HgCuAl2O4 [P-6m2] / SevenNet-l3i5 (machine-learned potential) / formation energy -1.97 eV per atom
ScAlTe₃ [#156] / r2SCAN+SOC (remark: doubtful: it includes the strain energy of another functional's geometry) / formation energy -0.74 eV per atom
FeTi₂P₂Cl₂ [#8] / PET-OMat-S (machine-learned potential) / formation energy -0.90 eV per atom
Ni20Ga3B6 [Fm-3m] / PBE / formation energy -0.33 eV per atom
ordered CuCl₀.₅Br₀.₅ [#38] / PET-MAD-S 1.6 (machine-learned potential) / formation energy -0.32 eV per atom
BaMn2As2 [I4/mmm], spins ferromagnetic / PBEsol / formation energy -0.56 eV per atom
NaCl / PET-MAD-S 1.6 (machine-learned potential) / formation energy -2.11 eV per atom [measured: formation enthalpy = -411 kJ/mol, or -2.13 eV/atom (298 K, thermochemical table)]
Li2TiWO6 [R3] / PBE / formation energy -2.46 eV per atom
CuAu-ordered InGaSb2 [P-4m2] / revPBE / formation energy -0.15 eV per atom
CdHgZnTe3 [P3m1] / PBE / formation energy -0.34 eV per atom
SiC [#194] / optB86b-vdW (remark: doubtful: it includes the strain energy of another functional's geometry) / formation energy 0.50 eV per atom [measured: SiC (phase not stated): formation enthalpy = -15 kcal/mol, or -0.325 eV/atom (298 K)]
TiPt₃SSe₇ [#156] / PBE+D3(BJ) / formation energy -0.58 eV per atom
Pt₂Fe₃ [#139] / r2SCAN (remark: doubtful: it includes the strain energy of another functional's geometry) / formation energy -0.18 eV per atom
CuMnF₄ [#65] / PBE+U / formation energy -2.39 eV per atom
Bi5SbSe9, sheet / LAK (remark: doubtful: it includes the strain energy of another functional's geometry) / formation energy -0.25 eV per atom
wurtzite ZnS [#186], initialized in the wurtzite phase / PBE+D3 / formation energy -0.88 eV per atom [measured: ZnS (β, F-43m): formation enthalpy = -203 kJ/mol]
CrCl₃, two-dimensional crystal / LDA / formation energy -1.34 eV per atom
FeCoNiAl [#99] / SevenNet-l3i5 (machine-learned potential) / formation energy -0.35 eV per atom
ordered CsI₀.₅Br₀.₅ [#123] / SCAN / formation energy -2.00 eV per atom
YSnGe [#63] / vdW-DF-cx (remark: doubtful: it includes the strain energy of another functional's geometry) / formation energy -0.63 eV per atom
PbGe₂Se₃ [#164] / PBEsol / formation energy -0.33 eV per atom
Ti₄Cr₂Ge₅ [#72] / PBE / formation energy -0.48 eV per atom
InAl₂P₂As [#119] / PBEsol / formation energy -0.40 eV per atom
TiNbN₂ [#10] / LAK (remark: doubtful: it includes the strain energy of another functional's geometry) / formation energy -1.45 eV per atom